Task: estimate the rev-vdW-DF2 result for 3R-WS2 (under biaxial strain of -1.2% in the (0001) plane).
Answer: volume 18 Å³ per atom
Experimentally, unstrained WS2 (R3m) has a volume of 17.74 Å³/atom (diffraction).

Task: estimate the DFT (PBEsol) result for τ-MnAl ([100] axis strained uniaxially by -1%).
Answer: volume 13 Å³ per atom